{"formula": "Na6AsPSe8", "sg": "P-4, No. 81", "xc": "GGA-PBEsol", "E_form [eV per atom]": -0.71}
{"formula": "In9AlGa2Te3Se9", "sg": "P31m, No. 157", "xc": "LDA", "remark": "doubtful: it includes the strain energy of another functional's geometry", "E_form [eV per atom]": -0.41}
{"formula": "HfZr2N3", "sg": "I4/mmm, No. 139", "xc": "GGA-PBE", "E_form [eV per atom]": -1.76}
{"formula": "Sc2Ge2S5", "sg": "P-3m1, No. 164", "xc": "SCAN", "remark": "doubtful: it includes the strain energy of another functional's geometry", "E_form [eV per atom]": -1.25}
{"formula": "BiCuSeO", "sg": "P4/nmm", "xc": "GGA-PBE", "E_form [eV per atom]": -0.66}
{"formula": "ordered TiGe0.5Si1.5", "sg": "C2, No. 5", "xc": "RPBE", "remark": "doubtful: it includes the strain energy of another functional's geometry", "E_form [eV per atom]": -0.44}
{"formula": "Zn5S4Te", "sg": "I-4m2", "xc": "GGA-PBEsol", "E_form [eV per atom]": -0.71}
{"formula": "antiperovskite Ca3PbO", "sg": "Pm-3m", "xc": "PW91", "remark": "doubtful: it includes the strain energy of another functional's geometry", "E_form [eV per atom]": -1.60}
{"formula": "Ti6Ir7Al16", "sg": "Fm-3m", "xc": "LDA", "remark": "doubtful: it includes the strain energy of another functional's geometry", "E_form [eV per atom]": -0.74}
{"formula": "HfTiS2Se2", "sg": "P2/m, No. 10", "case": "sheet, 1L nanosheet", "xc": "LDA", "remark": "doubtful: it includes the strain energy of another functional's geometry", "E_form [eV per atom]": -1.32}
{"formula": "SnGe4STe4", "sg": "R3m, No. 160", "xc": "PET-MAD-S 1.6 (machine-learned potential)", "E_form [eV per atom]": -0.11}
{"formula": "Ge3N4 (germanium nitride)", "sg": "I-43d, No. 220", "xc": "r²SCAN", "E_form [eV per atom]": -0.11, "experiment": "Ge3N4 (phase not stated): formation enthalpy = -63 kJ/mol, or -0.0933 eV/atom"}
{"formula": "NiClI", "sg": "R3m, No. 160", "case": "sheet, 1L nanosheet", "xc": "PBE+D3(BJ)", "E_form [eV per atom]": -0.45}
{"formula": "CrB-type CaSi", "sg": "Cmcm", "xc": "r²SCAN", "remark": "doubtful: it includes the strain energy of another functional's geometry", "E_form [eV per atom]": -0.60, "experiment": "formation enthalpy = -99.2 kJ/mol, or -0.514 eV per atom (give or take 0.023, at 298 K, from vapour pressures by Knudsen effusion)"}
{"formula": "cuprite-type silver oxide", "xc": "GGA-PBE", "E_form [eV per atom]": -0.09, "experiment": "formation enthalpy = -31 kJ/mol (298 K, Kubaschewski thermochemical tables)"}
{"formula": "PdCu3As2", "sg": "P-4m2", "xc": "LDA", "E_form [eV per atom]": -0.07}
{"formula": "La2Pt4Ga3Al3", "sg": "P6/mmm, No. 191", "xc": "PW91", "remark": "doubtful: it includes the strain energy of another functional's geometry", "E_form [eV per atom]": -0.91}
{"formula": "Sr2LaTaAs4", "sg": "C2/m, No. 12", "xc": "GGA-PBE", "E_form [eV per atom]": -0.97}
{"formula": "Mg3NiC4", "sg": "Immm, No. 71", "xc": "GGA-PBEsol", "E_form [eV per atom]": 0.23}
{"formula": "Ta2VC3", "sg": "Immm, No. 71", "xc": "SevenNet-0 (machine-learned potential)", "E_form [eV per atom]": -0.55}
{"formula": "Ni5PtSi3", "sg": "Amm2, No. 38", "xc": "LDA", "remark": "doubtful: it includes the strain energy of another functional's geometry", "E_form [eV per atom]": -0.59}
{"formula": "Pb4CdTe5", "sg": "I4/m, No. 87", "xc": "PET-OMAD-S (machine-learned potential)", "E_form [eV per atom]": -0.34}
{"formula": "BiVC2", "sg": "P3m1, No. 156", "xc": "LDA", "remark": "doubtful: it includes the strain energy of another functional's geometry", "E_form [eV per atom]": 0.91}
{"formula": "InGaAl2Se6", "sg": "R3", "xc": "GGA-PBE", "E_form [eV per atom]": -0.59}
{"formula": "vulcanite (copper monotelluride)", "xc": "PBE+D3(BJ)", "E_form [eV per atom]": -0.02, "experiment": "formation enthalpy = -23.19 kJ/mol (powder, 298 K, high-speed emf)"}
{"formula": "ordered Zr0.5Ti0.5Se2", "case": "sheet", "xc": "GGA-PBE", "E_form [eV per atom]": -1.22}
{"formula": "HfZrCN", "sg": "P4/mmm, No. 123", "xc": "GGA-PBEsol", "remark": "doubtful: it includes the strain energy of another functional's geometry", "E_form [eV per atom]": -1.51}
{"formula": "LiC12", "sg": "P6/mmm, No. 191", "xc": "r²SCAN", "remark": "doubtful: it includes the strain energy of another functional's geometry", "E_form [eV per atom]": -0.12}
{"formula": "HfTiN2Cl2", "sg": "Pmm2", "case": "sheet, 1 layer", "xc": "LDA", "remark": "doubtful: it includes the strain energy of another functional's geometry", "E_form [eV per atom]": -1.96}
{"formula": "MoFeAl6", "sg": "C2/m, No. 12", "xc": "GGA-PBEsol", "E_form [eV per atom]": -0.21}
{"formula": "Pb6TeSe2S3", "sg": "C2/m, No. 12", "xc": "GGA-PBEsol", "E_form [eV per atom]": -0.50}
{"formula": "GeTi3O8", "sg": "R3m, No. 160", "xc": "MS2", "remark": "doubtful: it includes the strain energy of another functional's geometry", "E_form [eV per atom]": -2.64}